Task: estimate the DFT-LDA result for CdHgCl4 [C2/m].
Answer: directional harmonic mean hole mass ⟨1/m_h*⟩⁻¹ 1.208 m_0

Q: What does PBE+D3(BJ) give for W₂SeTe₃ [Pm, monoclinic]?
A: The length of lattice vector a is 6.175 Å, the length of lattice vector b is 3.419 Å, the c-axis lattice parameter is 13.52 Å, the theoretical density is 9.650 g/cm3, the mean nearest-neighbour distance is 2.672 Å and the lattice parameter β (conventional cell) is 90.58 °.

Q: What does rigid-ion Morse (force field) give for BaSrTi₂O₆ [I4mm, tetragonal] (remark: doubtful)?
A: The volume per atom is 12.5 Å³ per atom.

Q: What does PBEsol0 give for Ge₄TeS₃ [Pm-3m, cubic] (remark: doubtful: it includes the strain energy of another functional's geometry)?
A: The mixing energy relative to GeS and GeTe in the Fm-3m structure is 91.12 meV/atom.

Q: What does Vashishta (force field) give for the (100) surface plane of low cristobalite (SiO₂) (5.1 Å thick film)?
A: The γ_surf is 0.44 J m⁻².
Experimentally, SiO2 (amorphous) has a mean surface energy of 0.26 J/m² (siloxane (Si-O-Si) surface).

Task: estimate the TPSS result for Al₃InSb₃N [R3m, rhombohedral].
Answer: DOS within ~0.4 eV of E_F 0.331 states/eV per atom and mixing energy relative to In₄Sb₃N and Al₄Sb₃N in the P-43m structure -12.50 meV/atom

Q: What does PET-MAD-S 1.6 (machine-learned potential) give for C54 TiGe₂ [Fddd, orthorhombic]?
A: The formation energy from the elements is -0.40 eV/atom.

Q: What does MACE-MPA-0 (machine-learned potential) give for Zn(Mg)[0] in Mg₂HgZnO₄ [P4/mmm, tetragonal] (relative to the pure elements, supercell of 32 atoms)?
A: The defect formation energy is 2.79 eV.

Task: estimate the PET-OMat-S (machine-learned potential) result for the (100) surface plane of TiCrO₄ [Pmn2₁, orthorhombic] (7.3 Å thick film).
Answer: γ_surf 0.95 J m⁻²

Task: estimate the DFT-LDA result for P substituting for N (site 2 of 2) in HfWN [P31m] (1 in 9).
Answer: substitution energy E_sub 3.32 eV

Q: What does PBE+D4 give for the (100) surface plane of Cd₃F₂Br₄ [I4/mmm, tetragonal] (12.2 Å thick film)?
A: The ionization potential (IP) is 7.07 eV.

Task: estimate the SevenNet-l3i5 (machine-learned potential) result for V(In)[0] in AgCuIn₄ [I422, tetragonal] (relative to the pure elements, supercell of 24 atoms).
Answer: defect formation energy 0.41 eV

Q: What does r²SCAN give for the (001) surface plane of hydrophilite (CaCl₂) (6.2 Å thick film)?
A: The calculated energy gap is 5.45 eV.
As measured, bulk CaCl2 (Pnnm) has a band gap of 10.5 eV (single crystal, XPS and quantum yield).

Task: estimate the RPBE result for the (11-20) surface plane of β-KBiS₂ (8.2 Å thick film).
Answer: calculated energy gap 2.04 eV
Experimentally, bulk KBiS2 (R-3m) has a band gap of 1.55 eV (powder, diffuse reflectance).

Q: What does PET-OMat-S (machine-learned potential) give for AuCuSb₂ [P-3m1, trigonal]?
A: The formation energy from the elements is -0.03 eV/atom.

Task: estimate the HSE06@PBE result for the (110) surface plane of ZnO [F-43m, cubic] (11.3 Å thick film).
Answer: calculated energy gap 2.72 eV
In the lab, bulk ZnO (zinc blende, F-43m) shows a band gap of 3.27 eV.